Simulation summary

Formula, Symmetry, Case, Method, Remark, Result, lab value
YAlB2N4, #6, -, DFT (LDA), doubtful: it includes the strain energy of another functional's geometry, formation energy per atom -1.18 eV per atom, -
VWN2, #38, -, vdW-DF-cx, -, "near-Fermi-level density of states (DOS, window half-width ≈ 0.2 eV) 0.484 states/eV per atom", -
MnCdSeTe, #156, -, DFT-PBE, -, volume per atom 24.2 Å3/atom, -
MoO3 (molybdic anhydride), -, "atomically thin sheet, biaxial strain ε∥ = -2%", HSE06@PBE, -, CBM depth below vacuum 6.34 eV, -
CdZn2S2Se, P3m1, -, DFT-PBE, -, calculated lowest direct band-gap energy E_dir 1.364 eV, -
EuOs2Ga10, Cmcm, -, PBE+U, -, maximum site-projected spin moment 6.710 μ_B, -
Mn6FeCu, Pm-3, -, DFT-PBEsol, doubtful: it includes the strain energy of another functional's geometry, formation energy per atom 0.09 eV per atom, -
ordered Ta0.75Nb0.25W0.25Mo0.75, #35, +0.5% (001) biaxial strain, DFT-PBE, -, largest Nb–ligand distance in the first coordination shell 2.839 Å; strain along the (001) plane normal -0.505 %, -
Ti3Ta5C4, P3m1, "-3% biaxial strain in the (0001) plane, other dimensions held", PET-OMat-S (machine-learned potential), -, strain energy Es 41.53 meV per atom; mean in-plane stress (negative in compression) -17.67 GPa, -
Ga2AlSbAs2, Imm2, -, MACE-MPA-0 (machine-learned potential), -, volume per atom 25.5 Å3/atom, -
RuNiSi4, #123, -, MACE-MPA-0 (machine-learned potential), doubtful: it relaxed to a cell whose proportions differ from the given one's by over 8%, formation energy per atom -0.37 eV per atom, -
HfWSSe3, #156, -, rev-vdW-DF2, -, mass per unit volume 7.998 g/cm3; mean nearest-neighbour (NN) spacing 2.570 Å; a 3.442 Å; unit cell dimension c 12.78 Å; mean Hf-site bond distance (CN = 6) 2.591 Å, -
Cs2LiLaCl6, P4/mmm, -2% biaxial strain in the (001) plane, DFT-PBE, -, volume per atom 31.4 Å3/atom, -
TaCo, #221, -, WC, -, calculated band gap Eg 0.00 eV, -
Ag2V3S6Te, #189, -, DFT (r2SCAN), -, volume per atom 17.7 Å3/atom, "volume 17.74 Å³/atom (293 K, diffraction)"
HfGeO4 (hafnium germanate), #115, -, DFT (r2SCAN), doubtful, harmonic average of the effective mass of holes over crystal directions 1.677 m0, -
TaMoN2, #187, -, PET-OMAD-S (machine-learned potential), -, lowest zone-center optical phonon frequency (negative if imaginary) 154.5 cm^-1, -
Janus SnSSe, -, +1.5% (0001) biaxial strain, PBE+D3(BJ), -, volume per atom 24.4 Å3/atom, -
Au3Ge, Fm-3m, at 5 GPa, PET-OMat-S (machine-learned potential), -, volume per atom 17.5 Å3/atom, -
CaHfNi10, #191, -, PET-OMat-S (machine-learned potential), -, GH 75.46 GPa; Young's modulus (Voigt–Reuss–Hill average) 195.0 GPa; C11 251.2 GPa; C12 111.0 GPa; C13 95.68 GPa; C33 304.0 GPa, -
rock-salt CrN, Fm-3m, -, DFT-PBE, not the ground state; without LO-TO splitting, top zone-centre optical mode 220 cm^-1, "CrN (Fm-3m): highest zone-centre phonon 403 cm⁻¹ (film, 300 K, far-infrared ellipsometry)"
4H-carborundum, #186, -2% uniaxial deformation along [0001], PET-MAD-S 1.6+D3(BJ) (machine-learned potential), -, volume per atom 10.1 Å3/atom, unstrained SiC (R3m): volume 10.35 Å³/atom (diffraction)
Cd3Be3S4Se2, P3m1, -, DFT-PBE, -, mass per unit volume 4.290 g/cm3; mean nearest-neighbour (NN) spacing 2.281 Å; a 3.851 Å; unit cell dimension c 19.60 Å; mean Be-site bond distance (CN = 4) 2.267 Å, -
Mo4RuCo, #166, -, DFT (LDA), -, volume per atom 15.7 Å3/atom, -